Calculated properties

- Al5Rh2 (space group P63/mmc, no. 194): revPBE density of states within about 0.4 eV of the Fermi energy 0.172 states/eV per atom
- TiHf2N3(001) slab (space group Immm, no. 71), 18.7 Å thick: PBEsol surface formation energy 3.13 J/m²
- MoWN2 (space group Pmm2, no. 25), neutral vacancy on the N sublattice (V_N) (next to 2 Mo and 4 W), 32-site supercell: r2SCAN density of states within about 0.4 eV of the Fermi energy 0.461 states/eV per atom
- TiMoN2 (space group P-6m2), Bi substituting for Ti, 1 in 9: PBE density of states within about 0.4 eV of the Fermi energy 0.425 states/eV per atom
- MnP-type PdSi: PET-OMAD-S (machine-learned potential) enthalpy of formation -0.63 eV atom⁻¹ [experimental value: formation enthalpy = -57.7 kJ/mol (298 K)]
- PtBa2H6 (space group Cmce, no. 64): PBE calculated minimum vertical band gap 1.666 eV
- TaTe4 (space group P4/mcc, no. 124): PBE cell parameter a 6.637 angstrom, cell parameter along the c axis 6.925 angstrom, crystal density 7.527 g/cm^3, mean nearest-neighbour distance 2.900 angstrom, shortest interatomic distance d_min 2.900 angstrom [experimental value: a = 6.515, c = 6.811 Å (X-ray diffraction)]
- Mg2SSe (space group R3m), (11-20) surface, 10.3 Å film: PBEsol+D3(BJ) EA 3.25 eV
- MoSiC2(11-20) slab (space group R3m, no. 160), 6.2 Å thick: MACE-MPA-0 (machine-learned potential) surface formation energy 1.99 J/m²
- FeB-type MnB: PBE density of states within about 0.2 eV of the Fermi energy 0.539 states/eV per atom, spin polarization around the Fermi energy 28.51 %, largest local magnetic moment (spin contribution) 1.871 μB
- InAgY (space group I4mm, no. 107): PBE lowest optical phonon frequency at Γ (imaginary shown as negative) 97.73 cm⁻¹
- Mg2GeSiN4 (space group P21), neutral Ge vacancy, 32-atom cell: LDA calculated largest energy gap near the Fermi level 2.917 eV, calculated energy of the lowest unoccupied state relative to the highest occupied state 0.128 eV